DFT results

- lithium gold nickel oxide (Li4AuNiO5) (space group Cmcm, orthorhombic): r2SCAN meta-GGA largest local spin magnetic moment μ_spin 1.840 Bohr magnetons
- Mn3TeO6 (space group R-3, rhombohedral), -2.25% biaxial strain in the (11-20) plane, other dimensions held: DFT (PBEsol) (remark: not the ground state) largest local spin magnetic moment μ_spin 4.421 Bohr magnetons, strain energy per atom 12.40 meV/atom, average in-plane stress (tensile positive) -7.306 GPa
- R-phase BiFeO3, +1.5% biaxial strain in the (0001) plane: r2SCAN meta-GGA largest local spin magnetic moment μ_spin 3.950 Bohr magnetons [experiment: BiFeO3 (R3c): ordered moment 3.9 μB (for Fe, give or take 0.2, including the spin that spreads onto neighbouring oxygen, at 5 K, by inelastic neutron scattering, on a single crystal)]
- CsRbCoF4 (space group Pnma): PBE+U largest local spin magnetic moment μ_spin 2.730 Bohr magnetons